1. Nb$_2$YLaO$_8$ [C2, monoclinic]: GGA-PBEsol hole mass (harmonic mean over directions) 1.759 m_e
2. BiSb$_3$SeTe$_5$ [Cm, monoclinic], (010) facet, slab thickness = 4.3 Å: GGA-PBEsol surface energy 0.27 J/m2
3. CdHgZnS3 [P3m1], (11-20) surface, 6.1 Å film: PET-MAD-S 1.6 (machine-learned potential) surface energy 0.39 J/m2
4. TaMo3S8 [P-6m2]: r²SCAN+D3(BJ) density of states within about 0.4 eV of the Fermi level 0.165 states/eV per atom
5. Al$_5$P$_4$As [I$\bar{4}$, tetragonal], (100) facet, slab thickness = 8.8 Å: revPBE theoretical smallest direct gap 0.927 eV
6. Rb$_{12}$IClBr$_{10}$ [C2/m, monoclinic]: GGA-PBEsol energy of mixing from Rb6ClBr5 and Rb6IBr5 in the C2/m structure -0.285 meV/atom
7. beta-tin-type InSb [I$\bar{4}$m2, tetragonal], (100) facet, slab thickness = 14.5 Å: PBE+D3(BJ) work function 4.26 eV; vs experiment: InSb (F-43m): work function 4.77 eV (300 K, photoelectric emission)
8. hexagonal GeO$_2$: LDA (remark: doubtful: it includes the strain energy of another functional's geometry) formation energy -1.89 eV/atom; vs experiment: formation enthalpy -550 kJ/mol, or -1.9 eV/atom (298 K, thermochemical tables)
9. Ni$_4$CdZnO$_8$ [F$\bar{4}$3m, cubic]: GGA-PBEsol density 6.257 g/cm³, mean distance to the nearest neighbour 1.954 Å, lattice constant a 8.310 Å, mean distance from Zn to its 4 nearest neighbours 1.999 Å, mean distance from Cd to its 4 nearest neighbours 2.100 Å
10. Zr$_3$HfZn$_4$O$_{12}$ [R3, rhombohedral]: GGA-PBEsol mean electron effective mass 0.46 m_e
11. B20 RhSi, As$_\text{Si}$ defect, 1 out of 16: PET-MAD-S 1.6 (machine-learned potential) substitution energy 1.56 eV
12. Al$_3$PAsSb [Cm, monoclinic], (010) facet, slab thickness = 6.1 Å: HSE06@PBE electron affinity 4.90 eV